Computed values

Boltzmann equation in r2SCAN+U run on cubic BaCu₃O₄ (Pm3̄n) finished: mean width of the phonons, as a share of their frequency, in r2SCAN+U at 300 K = 14.2 %
r2SCAN+rVV10 run on rhombohedral BiSc₄Te₃ (R3m) finished: formation energy = -1.2 eV per atom
r2SCAN+rVV10 run on Ag2GaTe3 (Cc), (22-1) surface finished: surface energy = 0.4 J/m²
r2SCAN run on cubic TiNi₂ (Fd3̄m) (remark: the magnetic order is undecided) finished: net magnetic moment = 0.0 μB per atom
r2SCAN run on B2 MgAg (Pm-3m) finished: formation energy = -0.2 eV per atom [expt.: formation enthalpy = -36.9 kJ/mol (at 273 K, by solution calorimetry)]
r2SCAN run on tetragonal SrRh₂Ge₂ (I4/mmm), (0 0 1) slab finished: work function = 1.6 eV
r2SCAN run on monoclinic WAs₂ (tungsten diarsenide) (C2/m) finished: spread of the superconducting gap over the Fermi surface in r2SCAN = 69 %, coherence length without defects in r2SCAN = 220 nm, London penetration depth without defects in r2SCAN = 80 nm, product of λ and the phonons' mean square energy in r2SCAN = 165 meV², logarithmic mean energy of the phonons that couple = 14.6 meV
r2SCAN run on C5A3 (pentacalcium trialuminate) finished: shear modulus = 50 GPa, Young's modulus = 130 GPa